Q: What does AM05 give for rhombohedral Hg4Sb (R-3m, no. 166)?
A: The electronic DOS in a window of about ±0.2 eV centered on the Fermi energy is 0.372 states/eV per atom.

Q: What does PBE give for hexagonal MoP (P-6m2, no. 187)?
A: The atomic volume is 14.5 Å^3/atom.
Experiment gives it a volume of 14.35 Å³/atom (diffraction).

Task: estimate the GFN1-xTB (tight binding) result for Al3PAs2 (I-4m2) (+2.4% uniaxial strain along [001]).
Answer: energy difference ΔE with respect to the unstrained lattice 2.221 meV per atom and uniaxial stress σ (positive in tension) 1.435 GPa

Q: What does PBEsol give for trigonal AlGa2As3 (P3m1, no. 156)?
A: The atomic volume is 22.8 Å^3/atom.

Q: What does r²SCAN give for orthorhombic BeCdSSe (Pmm2, no. 25) (remark: without LO-TO splitting)?
A: The highest Γ-point phonon frequency is 510 cm^-1.

Q: What does LDA give for trigonal GaLaTe3 (P3m1, no. 156)?
A: The electron effective mass m* is 0.84 m_e.

Q: What does PET-OMat-S (machine-learned potential) give for YFe2Si2 (I4/mmm) (-1% biaxial strain in the (001) plane)?
A: The atomic volume is 14.8 Å^3/atom.

Task: estimate the r²SCAN result for monoclinic AlGa3In2P6 (Cm, no. 8).
Answer: formation enthalpy -0.20 eV/atom

Task: estimate the LDA result for orthorhombic Ag2Mg (Immm, no. 71) (-2.25% uniaxial strain along [001]).
Answer: lowest Γ-point phonon frequency excluding acoustic modes (imaginary reported as negative) 109.3 cm^-1

Task: estimate the PBEsol result for CsCl-type RuSi (+2% biaxial strain in the (001) plane).
Answer: calculated energy gap 0.00 eV
In experiments on unstrained RuSi (P213), the band gap is 0.31 eV (activated resistivity).

Task: estimate the PBEsol result for Li2CdSiSe4 (I-4).
Answer: calculated E_g (direct) 2.463 eV

Task: estimate the PBEsol result for γ-WO3 (+2.4% shear strain between [010] and [100]) (remark: doubtful: the cells may differ in a second way, such as a distortion that only some of them made, so their differences needn't come from the stated change).
Answer: electron effective mass m* 0.40 m_e
Experimentally, unstrained WO3 (P21/c) has an electron mass of 0.9 m_e (298 K, approximate value).